{"compound": "W₂CdBaO₈", "space_group": "No. 82", "method": "LDA", "remark": "doubtful", "hole mass (harmonic mean over directions) [m_e]": 1.786}
{"compound": "Pt₂PdFe", "space_group": "No. 47", "method": "EAM (force field)", "bulk modulus [GPa]": 260}
{"compound": "MgSiO₃", "space_group": "No. 12", "system": "+3% biaxial strain in the (100) plane", "lab value": "unstrained MgSiO3 (Pbca): volume = 10.42 Å³/atom (diffraction)", "method": "MACE-MPA-0 (machine-learned potential)", "volume [Å³/atom]": 11}
{"compound": "V₂O₅", "space_group": "No. 59", "system": "+2% uniaxial strain along [100], other dimensions held", "method": "LDA", "mean distance to the nearest neighbour [Å]": 1.698, "shortest distance from O to its first shell of neighbours [Å]": 1.592, "longest distance from O to its first shell of neighbours [Å]": 2.011}
{"compound": "Sn3MgO4", "space_group": "Amm2", "method": "PBE+D3(BJ)", "longest distance from O to its first shell of neighbours [Å]": 2.246}
{"compound": "W₃Ta₃N₄", "space_group": "No. 99", "system": "+0.5% uniaxial strain along [110]", "method": "SCAN", "density of states within about 0.2 eV of the Fermi level [states/eV per atom]": 0.275}
{"compound": "Hf2TiNbN4", "space_group": "Pmmm", "system": "+2% biaxial strain in the (100) plane", "method": "PBEsol", "density of states within about 0.2 eV of the Fermi level [states/eV per atom]": 0.400, "energy relative to the unstrained cell [meV/atom]": 14.10, "mean in-plane stress, positive in tension [GPa]": 10.62}
{"compound": "VHf₂C₃", "space_group": "No. 10", "method": "r²SCAN", "energy of formation [eV/atom]": -0.9}
{"compound": "PbMgO₃", "space_group": "No. 161", "system": "at 5 GPa", "method": "PBEsol", "volume [Å³/atom]": 12}
{"compound": "B1 TiC", "method": "PBE", "remark": "without LO-TO splitting", "top optical phonon [cm-1]": 515}
{"compound": "3R-MoSe₂", "system": "-3% biaxial strain in the (0001) plane", "method": "PET-MAD-S 1.6+D3(BJ) (machine-learned potential)", "energy relative to the unstrained cell [meV/atom]": 23.48, "mean in-plane stress, positive in tension [GPa]": -6.379}
{"compound": "hexagonal close-packed Ir", "lab value": "Ir (Fm-3m): volume = 14.15 Å³/atom (diffraction)", "method": "PBEsol", "volume [Å³/atom]": 14}
{"compound": "LuScAlN3", "space_group": "Imm2", "method": "PBE", "computed smallest direct gap [eV]": 1.130}
{"compound": "NbTaAl₂S₈", "space_group": "No. 5", "system": "-1.5% biaxial strain in the (001) plane", "method": "PBEsol", "computed band gap [eV]": 1.5}
{"compound": "TaAg3", "space_group": "Pm-3m", "system": "on the lattice of TaRu3", "method": "PBE", "density of states within about 0.2 eV of the Fermi level [states/eV per atom]": 1.555, "mean Fermi velocity [10⁵ m/s]": 2.284}
{"compound": "Co₃La₂", "space_group": "No. 64", "system": "+3% uniaxial strain along [100]", "method": "r²SCAN", "net moment [μB/atom]": 0.6}
{"compound": "B1 LiCl", "system": "+1% biaxial strain in the (001) plane", "lab value": "unstrained LiCl (Fm-3m): band gap = 9.4 eV", "method": "HSE06", "computed smallest direct gap [eV]": 7.874}
{"compound": "γ-Ge₃N₄", "lab value": "bulk modulus = 295 GPa (γ, spinel, equation of state)", "method": "PET-OMAD-S (machine-learned potential)", "bulk modulus [GPa]": 219}
{"compound": "Ti₂SrCaO₆", "space_group": "No. 25", "method": "PBE", "computed smallest direct gap [eV]": 2.415}
{"compound": "cubic ZrBaO₃", "space_group": "No. 221", "system": "+1.2% biaxial strain in the (110) plane", "method": "PET-MAD-S 1.6+D3(BJ) (machine-learned potential)", "lowest optical phonon at the zone centre (negative if imaginary) [cm⁻¹]": 96.31}
{"compound": "O'3-NiNaO₂", "method": "PBEsol", "net moment [μB/atom]": 0.2}
{"compound": "Sb2Te3", "space_group": "R-3m", "lab value": "volume = 31.24 Å³/atom (diffraction)", "method": "PBE+D3(BJ)", "volume [Å³/atom]": 31}
{"compound": "ordered Ge₀.₇₅Si₀.₂₅", "space_group": "No. 156", "method": "PET-MAD-S 1.6 (machine-learned potential)", "volume [Å³/atom]": 22}
{"compound": "cubic ZrO2", "space_group": "Fm-3m", "lab value": "band gap = 5.8 eV (cubic fluorite, indirect)", "method": "GW (G0W0@PBE)", "computed band gap [eV]": 4.8}
{"compound": "FeBaO₃", "space_group": "No. 194", "method": "PBE+U", "computed band gap [eV]": 0.0}
{"compound": "GaInSbCl", "space_group": "No. 156", "system": "at 3 GPa", "method": "vdW-DF-C09", "volume [Å³/atom]": 23}
{"compound": "Ga₂InAs₃", "space_group": "No. 156", "method": "PET-MAD-S 1.6 (machine-learned potential)", "volume [Å³/atom]": 25}
{"compound": "ordered Sn₀.₃₇₅Si₀.₆₂₅", "space_group": "No. 215", "system": "at 2 GPa", "method": "PBEsol", "remark": "doubtful", "mean electron mass [m_e]": 0.29}
{"compound": "Ge5Si", "space_group": "P3m1", "method": "HSE06", "computed band gap [eV]": 0.9}
{"compound": "Cr3Si-type PtV₃", "system": "-1.5% biaxial strain in the (110) plane", "method": "SevenNet-0 (machine-learned potential)", "energy relative to the unstrained cell [meV/atom]": -3.253, "mean in-plane stress, positive in tension [GPa]": -1.281}
{"compound": "ordered Ge₀.₂₅Si₀.₇₅O₂", "space_group": "No. 65", "system": "-0.5% biaxial strain in the (001) plane", "method": "MACE-MPA-0 (machine-learned potential)", "volume [Å³/atom]": 8}
{"compound": "SnGeSSe₃", "system": "2D slab", "method": "HSE06", "computed band gap [eV]": 1.0}